DFT results

formula & space group & system & method & remark & result & measured \\
\hline
2H beta-gallium selenide & - & 2D form, 3-layer stack & HSE06@PBE & - & theoretical electronic band gap 1.97 eV & GaSe (P63/mmc): optical gap = 3.3 eV (nanostructure, 1 layer, cathodoluminescence) \\
Mo3Sn & - & (0001)-cut slab, ≈9 Å thick, Sn → Ga substitution at the outermost Sn sites & DFT (LDA) & - & electronic DOS in a window of about ±0.2 eV centered on the Fermi energy 0.742 states/eV per atom & - \\
half-Heusler TiNiSi & - & - & MACE-MPA-0 (machine-learned potential) & - & longitudinal acoustic velocity (polycrystalline average) 6.767 km s⁻¹; polycrystalline shear wave velocity 3.702 km s⁻¹; Debye temperature ΘD from the average sound velocity 504.7 K & - \\
sulvanite-type copper tantalum sulfide & - & - & PET-OMat-S (machine-learned potential) & - & volume per atom 21.1 Å^3/atom & - \\
W2MoS5Se & Cm & 2D form, 1 monolayer & rev-vdW-DF2 & - & theoretical electronic band gap 1.81 eV & - \\
GePbSi2C3Sn & Cm & - & DFT-PBEsol & - & volume per atom 15.7 Å^3/atom & - \\
In2GeSiO7 & Cm & neutral Ge(i), 33-atom cell, μi = μi(pure element) & DFT-PBEsol & - & E_f 3.29 eV & - \\
GaBAl6N8 & Pm & - & DFT-PBEsol & - & orientationally averaged effective hole mass (harmonic average) 0.838 m_e; maximum zone-centre vibrational frequency of the computational cell 953.2 cm-1 & - \\
Ga2S3 & R-3c & (11-20) surface, 9.3 Å film & PET-MAD-S 1.6+D3(BJ) (machine-learned potential) & - & γ_surf 0.58 J m-2 & - \\
Cd3Se2Te & P21 & S(Se) (site 1 of 2), 1 of 8 replaced & DFT (LDA) & - & theoretical E_LUMO − E_HOMO 0.173 eV & - \\
matlockite (PbFCl) & P4/nmm & neutral Vac(F), 24-atom cell, μi = μi(pure element) & SevenNet-l3i5 (machine-learned potential) & doubtful & E_f 4.07 eV & - \\
cubic spinel germanium nitride & - & - & DFT-PBE & - & εs 16.4 & Ge3N4 (phase not stated): static permittivity = 6.5 (film) \\